{"formula": "(10-10) wurtzite indium monoarsenide surface", "case": "slab thickness = 3.7 Å", "xc": "PBE+D3(BJ)", "remark": "doubtful: it includes the strain energy of another functional's geometry", "surface energy [J/m²]": 0.51, "lab value": "InAs (F-43m): surface energy 0.43 J/m² (single crystal, (110) face, indentation)"}
{"formula": "Si8Ge7S", "sg": "R3m", "case": "distant pair", "xc": "CHGNet 0.3.0 (machine-learned potential)", "interaction energy of the pair (negative for attraction) [eV]": 0.038}
{"formula": "LaAlRu", "sg": "Imma", "case": "neutral vacancy on the ruthenium sublattice (V_Ru), +2.25% biaxial epitaxial strain on (001) (ordered-phase indexing), 24-atom simulation cell", "xc": "revPBE", "density of states within about 0.4 eV of the Fermi level [states/eV per atom]": 0.689}
{"formula": "GeSb2Se2Te2", "sg": "R3m", "case": "isolated sheet, 2L", "xc": "HSEsol", "remark": "doubtful", "ionization energy [eV]": 6.06}
{"formula": "(010) anti-PbCl2-type dirubidium sulfide surface", "case": "slab thickness = 7.6 Å", "xc": "SCAN", "electron affinity [eV]": 1.09}
{"formula": "AgSbTe2", "sg": "R-3m", "case": "(11-20) surface, 6.5 Å film", "xc": "PBE", "density of states within about 0.2 eV of the Fermi level [states/eV per atom]": 0.450}
{"formula": "(010) YTlBr4 surface", "sg": "Cmmm", "case": "slab thickness = 5.2 Å", "xc": "PBE", "remark": "doubtful: it includes the strain energy of another functional's geometry", "surface energy [J/m²]": 0.03}
{"formula": "VSn2S3Se3", "sg": "Cm", "case": "isolated sheet, thickness 1 layer", "xc": "LDA", "magnetic moment [μB per atom]": 0.05}
{"formula": "InGa3Se4", "sg": "P3m1", "case": "neutral Ga vacancy (site 3 of 3), 32-atom cell", "xc": "PBEsol+D3(BJ)", "theoretical widest gap near the Fermi level [eV]": 0.385, "theoretical gap between filled and empty levels [eV]": 0.000}
{"formula": "(10-10) TiTaC2 surface", "sg": "R-3m", "case": "slab thickness = 5.4 Å", "xc": "PBEsol", "work function [eV]": 4.26}
{"formula": "TiAl2", "sg": "Cmcm", "case": "(001) surface, 9.4 Å film", "xc": "LDA", "remark": "doubtful: it includes the strain energy of another functional's geometry", "surface energy [J/m²]": 1.94}
{"formula": "(010) FeB-type titanium monosilicide surface", "sg": "Pnma", "case": "slab thickness = 3.6 Å", "xc": "MACE-MPA-0 (machine-learned potential)", "surface energy [J/m²]": 1.81}
{"formula": "CdHg4S5", "sg": "R3m", "case": "(11-20) surface, 6.2 Å film", "xc": "PBEsol", "electron affinity [eV]": 4.58}
{"formula": "NBT (NaBiTi2O6)", "sg": "C2/m", "xc": "revPBE", "theoretical widest gap near the Fermi level [eV]": 2.888, "theoretical gap between filled and empty levels [eV]": 2.888, "lab value": "NaBiTi2O6 (alloy, R3c): band gap 3.26 eV (diffuse reflectance)"}
{"formula": "B4AlNSb4", "sg": "Cm", "xc": "r2SCAN", "lattice constant a [Å]": 6.266, "lattice constant b [Å]": 3.617, "lattice constant c [Å]": 15.01}
{"formula": "Na4Ag4SeSTe2", "sg": "I4mm", "case": "neutral vacancy on the sodium sublattice (V_Na) (next to 4 Ag, 1 Se and 4 Te), calculated in a cell of 24 atoms", "xc": "PBEsol", "theoretical gap between filled and empty levels [eV]": 0.000}